Compound & Space group & System & experiment & Functional & Remark & Calculated band gap [eV] \\
\hline
CoZrHf₂ & Cmc2₁, #36 & -0.8% strain applied along the [100] axis & - & HISS & - & 0.0 \\
InB₃N₃P & Amm2, #38 & pressurized to 4 GPa & - & hybrid DFT (HSE06) & - & 0.0 \\
MgTe & F4̄3m, #216 & -3% strain applied along the [111] axis & unstrained MgTe (F-43m): band gap 3.6 eV & revPBE0 & - & 3.9 \\
Rh₅Co₃ & P4/mmm, #123 & - & - & BEEF-vdW & - & 0.0 \\
SnCdPbTe₃ & P3m1, #156 & +1.2% equibiaxial strain in (0001) & - & HSEsol & - & 0.3 \\
Ba2AgSbO6 & I4/m & -2.4% uniaxial strain along [001] & - & hybrid DFT (HSE06) & doubtful: the k-points may have missed a band edge, or a crossing of bands & 1.9 \\
In₂PdMg₅ & I4/mmm, #139 & - & - & HSE03 & - & 0.0 \\
AgSnTlS3 & Cmcm & -0.8% biaxial strain in the (001) plane & - & hybrid DFT (HSE06) & - & 1.0 \\
MgPd2Zn & P4/mmm & P4/mmm order with 33% unlike pairs & - & hybrid DFT (HSE06) & - & 0.0 \\
SiC & P4̄m2, #115 & +1% equibiaxial strain in (001) & unstrained SiC (2H, P63mc): band gap 3.3 eV (indirect) & DFT (PBEsol) & - & 0.0 \\
Pd₄CoY₅ & P4/mmm, #123 & - & - & DFT (PBEsol) & - & 0.0 \\
ordered GaP₀.₅Sb₀.₅ & Pmc2₁, #26 & - & - & CAM-B3LYP & - & 3.3 \\